DFT results

When a Zn atom occupying a Sc lattice site (site 1 of 3) in InSc₃O₆ in Cm, monoclinic (dopant: Zn, 11.1%) is calculated with HSEsol, the calculated width of the largest electronic gap close to EF is 4.151 eV, the calculated occupied-unoccupied gap is 0.641 eV, the net μ_spin per cell is 1 μB and the maximum site-projected spin moment is 0.238 μB. We ran DFT-HSE06 on a Gd atom occupying a W lattice site in nickel tungstate in P2/c, monoclinic (1 out of 4) (remark: not the ground state) and found that its calculated width of the largest electronic gap close to EF is 0.911 eV, its calculated occupied-unoccupied gap is 0.911 eV and its maximum site-projected spin moment is 6.823 μB. Experimentally, NiWO4 (P2/c) has an optical gap of 3.0 eV (from a Tauc plot that assumes an indirect gap, at room temperature, by optical absorption, on a platelet of compacted powder).